Simulation summary

| formula | space group | experimental value | functional | calculated band gap [eV] |
|---|---|---|---|---|
| orthorhombic LiCaPaF8 | Pmmm, orthorhombic | - | HSE06 | 6.43 |
| RbVBr3 | P63/mmc | - | HSE06 | 4.11 |
| tetragonal MgHgSn2As4 | I-4, tetragonal | - | HSE06 | 0.46 |
| hexagonal Nb3AlC2 | P63/mmc, hexagonal | - | r2SCAN | 0.00 |
| K2PbCl4 | Pbam | - | r2SCAN | 3.76 |
| rhombohedral Cs2O | R-3m, rhombohedral | optical gap = 1.65 eV (an indirect edge, at 4.2 K, by optical absorption) | HSE06 | 1.51 |
| monoclinic CsTe4 | P21/c, monoclinic | - | HSE06 | 0.90 |
| Na5Hf2F13 | C2/m | - | HSE06 | 9.02 |
| rhombohedral BiGeTe3 | R-3, rhombohedral | - | r2SCAN+D4 | 0.69 |
| tetragonal LiBSe2 | I-42d, tetragonal | - | r2SCAN | 2.42 |
| tetragonal Cu3PS4 | I-42m, tetragonal | - | HSE06 | 2.40 |
| orthorhombic InAsTe3 | Cmc21, orthorhombic | - | HSE06 | 0.64 |
| monoclinic Sn4TeSe3 | Pm, monoclinic | - | HSE06 | 0.86 |
| half-Heusler ZrPtPb | - | - | r2SCAN | 0.95 |
| orthorhombic ZrTaSb | Pnma, orthorhombic | - | HSE06 with spin-orbit coupling | 0.00 |
| hexagonal Zr5Pt3 | P63/mcm, hexagonal | band gap = 0 eV (a metal, no gap) | r2SCAN | 0.00 |